DFT results

hexagonal TiGeC2 in #186 / GGA-PBEsol / volume 13 Å³/atom
trigonal Mg2ZnO3 in #164, +1% biaxial strain in the (0001) plane / rigid-ion Morse (force field) / volume 9 Å³/atom
InCu3O2 in Cmce / SevenNet-0 (machine-learned potential) / volume 15 Å³/atom
cubic Ti in #229 / GGA-PBEsol / volume 17 Å³/atom; vs experimental value: volume 17.68 Å³/atom (298 K, diffraction)
trigonal YLuO3 in #164 / GGA-PBEsol / volume 13 Å³/atom
Ni2Ga3 in P-3m1 / GGA-PBEsol / volume 14 Å³/atom; vs experimental value: volume 13.89 Å³/atom (diffraction)
tetragonal YbPd2Pb2 in #139, at 3 GPa / r²SCAN / volume 24 Å³/atom
orthorhombic AlB2N2P in #44 / GGA-PBEsol / volume 13 Å³/atom
4H-SrMnO3 in #194 / CHGNet 0.3.0 (machine-learned potential) (remark: not the ground state) / volume 12 Å³/atom; vs experimental value: volume 11.64 Å³/atom (diffraction)
tetragonal Hf2RuNi in #123, -1% biaxial strain in the (001) plane / GGA-PBEsol / volume 16 Å³/atom
tetragonal AlSc4N5 in #87 / PET-OMat-S (machine-learned potential) / volume 11 Å³/atom
cubic BaCaZr2O6 in #225 / GGA-PBEsol / volume 14 Å³/atom